First-principles data

- BiHSe$_{2}$O$_{6}$ (No. 9): r2SCAN+rVV10 (remark: without LO-TO splitting) top zone-centre optical mode 3178 cm^-1
- SC16 copper(I) chloride: DFT (r2SCAN) (remark: without LO-TO splitting) top zone-centre optical mode 257 cm^-1 [measured: CuCl (F-43m): highest zone-centre phonon = 173 cm⁻¹ (single crystal, 80 K, Raman)]
- BCa<sub>2</sub>FN<sub>2</sub> (Pnma): DFT (r2SCAN) (remark: without LO-TO splitting) top zone-centre optical mode 1827 cm^-1
- indium sulfide (I4<sub>1</sub>md): r2SCAN+rVV10 (remark: without LO-TO splitting) top zone-centre optical mode 359 cm^-1 [measured: In2S3 (beta, I41/amd): highest zone-centre phonon = 368 cm⁻¹ (300 K, Raman)]